Simulation summary

According to PBEsol, a Zr-for-Nb substitution (site 2 of 3) in trigonal C₂NbSi (space group P3m1) (1 of 9 replaced) has an a-axis lattice constant of 3.225 Å, a cell parameter along the c axis of 16.33 Å, a mean dopant–neighbour distance over the 4 closest atoms of 2.164 Å and a volumetric strain based on volume per atom of 0.946 %.

At the LDA level, a free-standing 2D crystal of monoclinic In₂SSe (space group Pm) (thickness of 2 layers) shows a calculated electronic band gap of 1.09 eV.

At the CHGNet 0.3.0 (machine-learned potential) level, NiAs-type vanadium monophosphide(101̄0) surface (space group P6₃/mmc) (10.9 Å slab) shows a surface formation energy of 0.71 J/m^2.

Experimentally, bulk PbBr2 (Pnma) has a band gap of 4.1 eV (8 K, two-photon excitation spectroscopy). At the LDA level, a free-standing 2D crystal of trigonal PbBr₂ (lead dibromide) (space group P3m1) (thickness of 4 layers) shows a calculated electronic band gap of 2.27 eV.

In the lab, AlN (phase not stated) shows an electron affinity of 1.9 eV (clean surface, approximate). According to PBEsol, a (1 1 0)-oriented surface of cubic AlN (aluminium nitride) (space group F4̄3m) (18.6 Å slab) has an electron affinity of 2.98 eV.

Experiment gives ZnTe (F-43m) a = 6.103 Å (cubic) and a density of 5.51 g/cm³ (cubic, 298 K). According to PBEsol, ZnTe (space group F-43m) has an a-axis lattice constant of 6.066 Å, a mass density of 5.743 g/cc, an average nearest-neighbor distance of 2.627 Å and a shortest interatomic distance d_min of 2.627 Å.

According to PBEsol, triclinic LiPSeTe₃Zn (space group P1) (remark: doubtful: the cells may differ in a second way, such as a distortion that only some of them made, so their differences needn't come from the stated change) has a calculated electronic band gap of 0.54 eV.

According to MACE-MPA-0 (machine-learned potential), a neutral missing Te atom (site 1 of 2) in trigonal Hg₃STe₂ (space group P3m1) (24 atoms per supercell, pure elements as reference) has a formation enthalpy of 1.44 eV.

At the r²SCAN+rVV10 level, a free-standing 2D crystal of rhombohedral Bi₂STe₂ (space group R3̄m) (1L) shows a VBM depth below vacuum of 5.63 eV.

At the PBEsol level, a neutral Cu interstitial in Mg3Sb2 (space group P-3m1) (under -1.5% of biaxial strain in the (0001) plane, 45-atom cell) shows a maximum displacement of a host atom from its unrelaxed position of 0.367 Å.

According to SevenNet-0 (machine-learned potential), a B-for-C substitution in rock-salt titanium(IV) carbide (space group Fm3̄m) (1 of 27 replaced) has a substitution energy of 0.89 eV.

According to r²SCAN, tetragonal MgO₂Zn(1 1 0) surface (space group P4/mmm) (17.0 Å slab) has an electron affinity of 2.64 eV.